ordered Hf0.75Zr0.25O2 (space group #121) was studied in DFT (r2SCAN), where its mean κ_lat (T = 300 K) equals 3.360 W/mK, its phonon thermal conductivity perpendicular to the c-axis at 300 K equals 3.517 W/mK, its c-axis lattice thermal conductivity at 300 K equals 3.046 W/mK and its direction-averaged lattice contribution to the thermal conductivity at 300 K with every element isotopically pure equals 3.363 W/mK.
Zr2CoNi (space group P21/m) (at 12 GPa) was studied in DFT (r2SCAN), where its maximum first-shell Zr–neighbour separation r_max equals 2.736 Å and its volumetric change equals -6.777 %.
Within DFT-PBEsol, CaCu3 intermetallic (space group #166) is found to have a direction-averaged ρλ of 10.75 10⁻¹⁶ Ω m², an in-plane ρλ product of 8.834 10⁻¹⁶ Ω m², a ρ_0λ along c of 18.96 10⁻¹⁶ Ω m², a Poisson's ratio (Voigt–Reuss–Hill average) of 0.302, a longitudinal wave velocity of the polycrystalline aggregate of 4.382 km s⁻¹ and a transverse sound velocity v_t of the polycrystalline aggregate of 2.334 km s⁻¹.
Within hybrid DFT (HSE06), BeZnSe2 (beryllium zinc selenide) (space group #31) is found to have a calculated energy gap of 3.40 eV.
Within PET-OMAD-S (machine-learned potential), Cu3Si2 (copper silicide) (space group #166) (sheared by +3.38% between the [0001] and [1-100] axes) is found to have a lowest Γ-point phonon frequency excluding acoustic modes (imaginary reported as negative) of 81.21 cm⁻¹.
Within DFT (r2SCAN), SrCoF6 (strontium cobalt fluoride) (space group #166) (under uniaxial strain of +1.5% in the [1-100] direction) (remark: without LO-TO splitting) is found to have a highest phonon wavenumber at q = 0 (without LO–TO splitting) of 583 cm⁻¹.
Within DFT-PBEsol, Ag2InSn intermetallic (space group #38) is found to have a density of states within about 0.2 eV of the Fermi energy of 0.323 states/eV per atom, an avg. Fermi velocity v_F of 9.838 10⁵ m/s, an isotropic shear modulus μ (Hill approximation) of 18.92 GPa, a Young's modulus (Voigt–Reuss–Hill average) of 52.25 GPa, a direction-averaged Drude plasma frequency of 6.850 eV and a direction-averaged ρλ of 11.91 10⁻¹⁶ Ω m².
Within DFT (LDA), Ti3Zn2Ge (titanium zinc germanide) (space group #123) is found to have a V/N of 14.4 Å³/atom.
Within r2SCAN+rVV10, SrCr2C2 (space group I4/mmm) (-0.5% biaxial strain in the (001) plane) is found to have a V/N of 14.2 Å³/atom.
Within DFT-PBEsol, palladium ditelluride (space group #164) (uniaxial ε_[0001] = -2.25%, ε_⊥ = 0) is found to have a lowest Γ-point phonon frequency excluding acoustic modes (imaginary reported as negative) of 81.69 cm⁻¹.
NaLi2Tl2Br5 (sodium lithium thallium bromide) (space group #8) was studied in DFT-PBEsol, where its ΔH_f equals -1.33 eV per atom.
SrPdCu4 intermetallic (space group #187) was studied in optB88-vdW, where its density of states within about 0.2 eV of the Fermi energy equals 0.279 states/eV per atom.
Within hybrid DFT (HSE06), PtHg5 intermetallic (space group #65) (remark: doubtful: it relaxed to a cell whose proportions differ from the given one's by over 8%) is found to have a ΔH_f of 0.10 eV per atom.
CsRb3TeHI (space group #44) was studied in DFT (r2SCAN) (remark: without LO-TO splitting), where its highest phonon wavenumber at q = 0 (without LO–TO splitting) equals 712 cm⁻¹.
Ga4N3P (space group #121) was studied in DFT (r2SCAN), where its cell parameter a equals 4.764 Å, its cell parameter along the c axis equals 9.401 Å, its mass density equals 5.477 g cm⁻³ and its average nearest-neighbor distance equals 2.016 Å.
In3AsS3 (space group #8) (under uniaxial strain of +1.5% in the [001] direction) was studied in DFT-PBEsol, where its strain-induced change in total energy equals 0.862 meV/atom and its applied uniaxial stress (σ > 0 for tension) equals 0.672 GPa.
Within DFT-PBEsol, Sc5C3N (space group #186) (sheared by +1.5% between the [0001] and [1-100] axes) (remark: doubtful: differences from other cells or methods may come from unequal k-meshes, smearings or other settings; without LO-TO splitting) is found to have a highest phonon wavenumber at q = 0 (without LO–TO splitting) of 635 cm⁻¹.
Within DFT-PBEsol, ordered LaCuGe0.5Si0.5 (space group #99) is found to have an in-plane ρλ product of 20.42 10⁻¹⁶ Ω m², a ρ_0λ along c of 54.68 10⁻¹⁶ Ω m², a Poisson's ratio (Voigt–Reuss–Hill average) of 0.270, a longitudinal wave velocity of the polycrystalline aggregate of 4.094 km s⁻¹, a transverse sound velocity v_t of the polycrystalline aggregate of 2.297 km s⁻¹ and a Debye temperature derived from elastic moduli of 277.6 K.
Within vdW-DF3-opt1, CuAgHgSnS4 (space group #82) is found to have an enthalpy of mixing ΔH_mix from the I-42m end members Cu2HgSnS4 and Ag2HgSnS4 of -3.794 meV/atom.
Within hybrid DFT (HSE06), Rb2ZnGeS4 (space group #121) (using the Rb2ZnGeSe4 cell parameters) is found to have an average nearest-neighbor distance of 2.550 Å and a mean bond length between the S site and its 2 nearest neighbours of 2.359 Å.
Within DFT-PBEsol, ZrSc2Pt3Pd3In3 (space group Imm2) is found to have a lowest Γ-point phonon frequency excluding acoustic modes (imaginary reported as negative) of 16.41 cm⁻¹.
KRbZrClI3Br2 (space group P1) was studied in optB86b-vdW, where its direction-averaged hole mass m_h (harmonic mean) equals 1.171 mₑ.
Cd4SnS5 (cadmium tin sulfide) (space group #139) was studied in hybrid DFT (HSE06), where its ΔH_f equals -0.58 eV per atom.
Within hybrid DFT (HSE06), YCu intermetallic (space group #194) (remark: without LO-TO splitting) is found to have a highest phonon wavenumber at q = 0 (without LO–TO splitting) of 274 cm⁻¹.
ZnV2O6 (space group Amm2) (+2% biaxial strain in the (001) plane) was studied in DFT (r2SCAN), where its maximum first-shell V–neighbour separation r_max equals 1.848 Å and its perpendicular strain ε_⊥ along the (001) normal equals -2.019 %.
Sr2Pd (space group I4/mmm) was studied in SevenNet-l3i5 (machine-learned potential), where its isotropic shear modulus μ (Hill approximation) equals 11.47 GPa, its Young's modulus (Voigt–Reuss–Hill average) equals 30.25 GPa, its elastic modulus C11 equals 50.20 GPa, its elastic modulus C12 equals 12.52 GPa, its elastic modulus C13 equals 16.69 GPa and its elastic modulus C33 equals 59.25 GPa.
As measured, unstrained CdSnO3 (Pnma) has an optical gap of 3.0 eV (at an unstated temperature). Within HSE12, CdSnO3 (space group P21/m) (-1.5% uniaxial strain along [010]) is found to have a calculated minimum direct energy gap of 2.914 eV.
Within r2SCAN+rVV10, LaHf2NbO8 (lanthanum hafnium niobium oxide) (space group #82) is found to have a calculated minimum direct energy gap of 3.959 eV.
Mg3InGe8 (magnesium indium germanide) (space group #166) was studied in hybrid DFT (HSE06), where its ΔH_f equals 0.05 eV per atom.
PdTeO3 (space group P21/m) (+0.5% biaxial strain in the (001) plane) was studied in DD-r2SCANH, where its calculated energy gap equals 2.35 eV.
Within TASK, Ga3Al2AsBi4 (space group #44) (using the Ga3Al2AsSb4 cell parameters) (remark: doubtful: the gap is so narrow that the bands may be crossed or inverted) is found to have a calculated minimum direct energy gap of 0.118 eV.
SnB2TiO6 (space group #148) was studied in DFT (r2SCAN) (remark: without LO-TO splitting), where its highest phonon wavenumber at q = 0 (without LO–TO splitting) equals 1223 cm⁻¹.